With r2SCAN+rVV10, we obtain for Nb3TlO8 [P21/m] a theoretical density of 5.36 g/cm^3 and an atomisation energy per atom of 6.47 eV/atom.

With r2SCAN+U+rVV10, we obtain for Ni4N8O23 [P1] an average volume per atom of 10.4 Å³/atom.

With an optimally tuned hybrid (PBE-based), we obtain for InBiLi4O6 [P2/c] a tuned fraction of short-range exact exchange of 28.4 % and a spread of the WF selected for tuning of 1.03 Å².

Calculations on Ta20CsTe3Se5 [Cm] with r2SCAN+rVV10 yield a theoretical density of 11.09 g/cm^3, a ΔE vs. competing phases of 35 meV atom⁻¹, an atomisation energy per atom of 6.83 eV/atom and a DOS(E_F) of 0.54 per eV per atom.

Calculations on BeZn2CdTe4 [Pmn21] with r2SCAN+rVV10 yield a total magnetic moment per atom of 0.00 Bohr magnetons per atom.

With DD-RSH-CAM with spin-orbit coupling, we obtain for Bi6O8Te [R-3] a calculated band gap of 2.65 eV.

With r2SCAN, we obtain for Ba7Sr16Fe16SnN32 [P1] a calculated lowest direct bandgap of 0.58 eV.

Experimentally, GaPO4 (P3121) has a band gap of 7.1 eV. With HSE06, we obtain for GaPO4 [Pna21] a calculated band gap of 6.72 eV.

With r2SCAN+rVV10, without spin-orbit coupling, at 300 K, we obtain for CuLa3SiSe7 [P63] a m*_DOS,e of 1.26 m_e and a density of states effective mass of holes m_dh of 2.40 m_e.

Calculations on WTi20Sc6C26 [Imm2] with r2SCAN yield an average volume per atom of 10.8 Å³/atom.

With r2SCAN, we obtain for GaSe2H [Cc] an average volume per atom of 22.1 Å³/atom.

Calculations on Ga2Al8As5P5 [C2] with HSE06 yield a formation energy per atom of -0.64 eV/atom.

Calculations on the (110) surface plane of SnSbO4 [Cmmm] with r2SCAN+rVV10 yield a WF of 4.74 eV.

Calculations on AlZnTi2 [P4/mmm] with PBEsol yield a shear modulus μ of 61 GPa and a tensile modulus of 156 GPa.

With r2SCAN, we obtain for CeThZr4N8 [Amm2] a bulk elastic modulus of 207 GPa.

Calculations on V2InLi3O8 [R3] with r2SCAN yield a bulk elastic modulus of 58 GPa.